DFT results

Within TASK, hexagonal AuCuSc₂O₄ (No. 187) (at 4 GPa) is found to have a calculated band gap of 2.94 eV. Within HISS+SOC, tetragonal Al₄PAsSb₂ (No. 115) is found to have a calculated band gap of 1.38 eV. tetragonal Sc₃HfCu₂ (No. 123) was studied in r2SCAN meta-GGA, where its calculated band gap equals 0.00 eV. Within DFT-LDA, tetragonal YCdCu (No. 107) (on the lattice of YAgCu) is found to have a calculated band gap of 0.00 eV. orthorhombic In₂TeSe (No. 46) was studied in M05-2X (remark: doubtful), where its calculated band gap equals 2.58 eV. Na2Mg2PSb (P4mm) was studied in TPSS, where its calculated band gap equals 0.94 eV. Within CAM-B3LYP, orthorhombic Cu₂CdGeS₂Se₂ (No. 42) (-3.6% biaxial strain in the (001) plane) is found to have a calculated band gap of 3.95 eV. orthorhombic InGaAl₂Sb₄ (No. 38) was studied in r2SCAN meta-GGA, where its calculated band gap equals 0.48 eV. Within TPSSh, Ga4In2PSb5 (P3m1) is found to have a calculated band gap of 0.22 eV. Within DFT-LDA, tetragonal LiBeP (No. 129) (+0.75% uniaxial strain along [001]) is found to have a calculated band gap of 1.45 eV. Within HSE06 hybrid DFT, triclinic Mg₂Ag₂Ga₂Se₃S₃ (No. 1) is found to have a calculated band gap of 1.59 eV. Within HSE06 hybrid DFT, tetragonal TaNbMn₂ (No. 123) is found to have a calculated band gap of 0.00 eV. rhombohedral InGa₇As₈ (No. 160) (on the lattice of InGa7P8) was studied in HSE12s, where its calculated band gap equals 1.41 eV. Within HSE06 hybrid DFT, BAs (P63/mmc) is found to have a calculated band gap of 0.00 eV. Experimentally, BAs (zincblende, F-43m) has a band gap of 1.82 eV. Within HSE06 hybrid DFT, monoclinic InMoO₄F (No. 12) (-3% uniaxial strain along [001]) is found to have a calculated band gap of 5.49 eV. tetragonal MgVGe (No. 129) was studied in r2SCAN+SOC, where its calculated band gap equals 0.00 eV. Within HSE06 hybrid DFT, cubic TiSe (No. 221) is found to have a calculated band gap of 0.00 eV. orthorhombic Mg₃CdO₄ (No. 47) was studied in SCAN0, where its calculated band gap equals 4.56 eV. RbCdCl3 (P63/mmc) was studied in TASK, where its calculated band gap equals 5.70 eV. rock-salt HfN (Fm-3m) (-2.4% uniaxial strain along [111]) was studied in HSE06 hybrid DFT, where its calculated band gap equals 0.00 eV. Measurements on unstrained HfN (Fm-3m) find a band gap of 0 eV (a metal, no gap). cubic Co₂FeAl (No. 225) (+1.5% uniaxial strain along [111]) was studied in optB88-vdW, where its calculated band gap equals 0.00 eV. orthorhombic FeCoB₂ (No. 44) was studied in HSE06 hybrid DFT, where its calculated band gap equals 0.00 eV. trigonal SrMgCu₂Ag₂ (No. 164) was studied in r2SCAN-L, where its calculated band gap equals 0.00 eV. Within GW (G0W0@r2SCAN), orthorhombic B₆NP₅ (No. 25) is found to have a calculated band gap of 1.79 eV. tetragonal Ga₇P₂As₂Sb₃ (No. 119) was studied in GW (G0W0@HSE06), where its calculated band gap equals 1.18 eV. PdNiF6 (R-3) (+2.25% shear strain between [0001] and [11-20]) was studied in r2SCAN meta-GGA, where its calculated band gap equals 1.42 eV. Within HSE06 hybrid DFT, Ba2In2O5 (P4/mmm) is found to have a calculated band gap of 1.51 eV. When Ba2In2O5 (Ima2) is measured, the optical gap is 2.94 eV (at an unstated temperature, by diffuse reflectance spectroscopy, on a polycrystal). Within DFT-LDA, rutile SnO₂ (+3.6% uniaxial strain along [001]) is found to have a calculated band gap of 0.90 eV. In experiments on unstrained SnO2 (rutile, P42/mnm), the band gap is 3.7 eV. Within HSE06 hybrid DFT, orthorhombic ScZnGaGe (No. 47) is found to have a calculated band gap of 0.00 eV. Ba2Ga3Al (Cm) was studied in PBEsol+D3(BJ), where its calculated band gap equals 0.00 eV. Within BEEF-vdW, orthorhombic Au₂CdHfSe₂Te₂ (No. 42) is found to have a calculated band gap of 0.33 eV. tetragonal BaMgRh₂N₂ (No. 123) was studied in WC, where its calculated band gap equals 0.00 eV.